[N12] cubic Nb3AlC (Pm-3m): bulk elastic modulus = 178 GPa
[AM05] Mg4Au4GaHg3 (P-43m): lowest zone-centre optic mode frequency (negative when imaginary) = 43.87 cm^-1
[PET-OMAD-S (machine-learned potential)] YCuZn (Cmcm): isotropic shear modulus μ (Hill approximation) = 30.84 GPa, E_VRH = 82.19 GPa, ν (Hill average) = 0.333, polycrystalline longitudinal sound velocity = 4.273 km s⁻¹, S-wave velocity of the polycrystalline material = 2.140 km s⁻¹, Debye temperature Θ_D from the average sound velocity = 273.2 K
[DFT-HSE06] tetragonal Zr7Au (P4/mmm), in the unit cell of Nb7Au: near-Fermi-level density of states (DOS, window half-width ≈ 0.2 eV) = 0.774 states/eV per atom
[HISS] triclinic Cu2Al2Te2SeS (P1): calculated energy band gap = 2.86 eV
[r2SCAN+D3(BJ)] monoclinic Ir2Bi2SeS (P21) (remark: doubtful): total (electronic + ionic) dielectric constant = 26.4
[r2SCAN+rVV10] hexagonal TiWS2Te2 (P-6m2), uniaxially strained by -2% along [11-20]: lattice parameter a = 3.433 Å, cell length c = 13.15 Å, theoretical density = 6.904 g/cm3, average nearest-neighbor distance = 2.581 Å, minimum distance from Te to its nearest neighbors = 2.705 Å, d_max from Te to its first coordination shell = 2.718 Å
[SevenNet-l3i5 (machine-learned potential)] monoclinic TiCu2Al (P2/m): cell volume per atom = 14.1 Å³/atom [measured: TiCu2Al (Fm-3m): volume 13.66 Å³/atom (diffraction)]
[r2SCAN+SOC] orthorhombic Ba2HfTiRh2P4 (C222): ΔH_f = -1.22 eV atom⁻¹
[r2SCAN+rVV10] trigonal Cs2PbMnBr6 (P-3m1): maximum site-projected spin moment = 4.610 μB
[rVV10] orthorhombic Mo6B3C (Amm2): ΔH_f = -0.13 eV atom⁻¹
[MACE-MPA-0 (machine-learned potential)] orthorhombic LaZr3 (Pmm2): lowest zone-centre optic mode frequency (negative when imaginary) = 43.50 cm^-1